DFT results

Sc2Pb in P63/mmc, on the lattice of Sc2Sn; r²SCAN; lowest q = 0 optical phonon frequency ν_opt (minus sign if imaginary) 60.95 cm-1
WSSe in R3m, at 2 GPa; HSE06+D3(BJ); calculated E_gap 1.3 eV [lab value: WSSe (R3m): optical gap = 1.77 eV (film, 1 layer, 295 K, micro-photoluminescence peak)]
tau-MnAl, -0.8% (110) biaxial strain; HSE03; mean density of states in a window of roughly ±0.2 eV centred on E_F 0.387 states/eV per atom; spin polarization near E_F -49.10 %; largest local magnetic moment (spin contribution) 3.903 Bohr magnetons [lab value: unstrained MnAl (τ, P4/mmm): ordered moment = 1.94 μB (for Mn)]
CoZrF6 in R-3, at 3 GPa; SevenNet-0 (machine-learned potential) (remark: without LO-TO splitting); highest Γ-point phonon frequency 556 cm-1
CrNiIrPt in Pmmm; PBEsol+DMFT; largest persistent d-electron local moment in the paramagnet 2.302 Bohr magnetons; maximum equal-time d-shell moment 2.937 Bohr magnetons
KHI₂ in I4/mcm; r²SCAN; average volume per atom 35 Å³/atom
Cu2GaAlO4 in Pnnm; PET-OMAD-S (machine-learned potential); lowest q = 0 optical phonon frequency ν_opt (minus sign if imaginary) 55.27 cm-1; direction-averaged lattice contribution to the thermal conductivity at 300 K 14.47 W/mK; average lattice thermal conductivity of the isotopically pure crystal at 300 K 14.64 W/mK
BaZnCu2 in C2/m; TM; calculated E_gap 0.0 eV